DFT results

LDA gives tetragonal Ca2SrPBi (space group P4/mmm) a volume of 30 Å³ per atom. GGA-PBE predicts that tetragonal ordered Cd0.5Zn0.5O (space group P4/mmm) has a volume of 12 Å³ per atom. GGA-PBEsol predicts that half-Heusler ZrNiGe (space group F-43m) has a volume of 16 Å³ per atom. SevenNet-0 (machine-learned potential) predicts that hexagonal ordered TiTe0.25S0.75 (space group P-6m2) has a volume of 16 Å³ per atom. rev-vdW-DF2 predicts that hexagonal HfCdRb2Se4 (space group P-6m2) (-0.75% biaxial strain in the (0001) plane) has a volume of 34 Å³ per atom. MACE-MPA-0+D3(BJ) (machine-learned potential) predicts that hexagonal MoSeTe (space group P-6m2) has a volume of 22 Å³ per atom. PET-MAD-S 1.6 (machine-learned potential) gives orthorhombic tungsten monoboride (at 10 GPa) a volume of 10 Å³ per atom. Measurements on WB (I41/amd) at ambient pressure find a volume of 10.27 Å³/atom (diffraction). GGA-PBEsol predicts that monoclinic Ni3RuSi8 (space group C2/m) has a volume of 13 Å³ per atom.